First-principles data

CoIn2TiN4 (No. 187) was studied in DFT (LDA) (remark: doubtful: it includes the strain energy of another functional's geometry), where its enthalpy of formation equals -0.36 eV/atom.

Within DFT-PBEsol, PdF2 (No. 136) (same cell size and shape as NiF2) (remark: doubtful: the cells may be in different spin or electronic states, so their differences needn't come from the stated change) is found to have an electronic DOS in a window of about ±0.2 eV centered on the Fermi energy of 0.661 states/eV per atom.

Within SevenNet-0 (machine-learned potential), C15b HfNi5 (uniaxial strain ∥ [110]: +3%) is found to have a strain energy E_s of 6.041 meV atom⁻¹ and a uniaxial stress σ (positive in tension) of 5.151 GPa.

Sn2HfZrO6 (No. 160) (at a pressure of 6 GPa) was studied in HSE06@PBE, where its computed smallest direct gap equals 3.588 eV.

In8P3As5 (No. 6) ((001) biaxial strain, ε = -1%) was studied in DFT-PBEsol, where its volume per atom equals 26.8 Å^3/atom.

Pb5SeTe4 (No. 166) (uniaxial strain ∥ [11-20]: -1.5%) was studied in DFT-PBEsol, where its strain energy E_s equals 1.155 meV atom⁻¹ and its uniaxial stress σ (positive in tension) equals -0.753 GPa.

Within optB88-vdW, Pd (No. 225) is found to have a volume per atom of 15.3 Å^3/atom. When Pd (Fm-3m) is measured, the volume is 14.71 Å³/atom (diffraction).

Within DFT-PBE, KLuSeTe (Pmm2) is found to have a volume per atom of 42.6 Å^3/atom.